Computed values

According to r²SCAN, the (102) surface of Ti2TcFe [P4/mmm] has a surface energy of 2.47 J/m2.

At the r²SCAN level, TiMoC$_2$ [No. 160] shows a formation energy of -0.58 eV/atom.

At the r²SCAN+rVV10 level, a neutral missing S atom (v$_\text{S}$) in BaPdS$_2$ [No. 141] shows a change of the net moment by a vacancy of 0.00 μB.

At the HSE06 level, Cu2S [I4132] shows a computed band gap of 0.90 eV. Experimentally, Cu2S (P21/c) has a band gap of 1.2 eV (indirect).

At the r²SCAN level, ordered Hf$_{0.5}$Zr$_{0.5}$NI$_{0.5}$Br$_{0.5}$ [No. 11] shows a formation energy of -1.76 eV/atom.

At the r²SCAN level, ordered Sn$_{1.5}$Ge$_{0.5}$O$_3$ [No. 146] shows a density of 5.26 g/cm³, an energy above competing phases of 57 meV/atom and a cohesive energy of 4.70 eV/atom.

At the HSEsol level, BiSbClF7 [P-1] shows a computed band gap of 5.32 eV.

According to r²SCAN, LuCuMg$_3$S$_5$ [No. 63] has a bulk modulus of 76 GPa.

According to r²SCAN+rVV10, KLiDy2Mo4O16 [C2/c] has a bulk modulus of 65 GPa.

At the an estimate of Ce³⁺'s light (r²SCAN+U ΔSCF and a learned potential's force constants) level, δ′-SrSiO$_3$ shows an estimated Stokes shift of Ce³⁺ of 0.24 eV and an estimated width of each of Ce³⁺'s two emission bands at 300 K of 195 meV.

At the r²SCAN level, a (100)-oriented ordered Ni$_2$Sn$_{0.5}$Ge$_{0.5}$ surface [No. 11] (without spin polarization) shows a work function of 4.56 eV.

At the r²SCAN level, a (101)-oriented Ta$_4$Ni$_3$Os$_3$Rh$_2$ surface [No. 6] (without spin polarization) shows a surface energy of 2.86 J/m2.

According to r²SCAN+D4, ZrSb$_3$ [No. 26] has a shear modulus of 26 GPa and a Young's modulus of 69 GPa.

At the r²SCAN level, Co$_3$NiIr$_2$ [No. 6] shows a volume of 12.1 Å³/atom.

According to HSE06, RhV$_7$S$_{14}$ [No. 147] has a computed band gap of 0.28 eV.

According to r²SCAN, a neutral missing O atom (Va$_\text{O}$) in VO(AsO$_4$) [No. 85] (O-rich growth conditions) has a formation energy of 2.07 eV.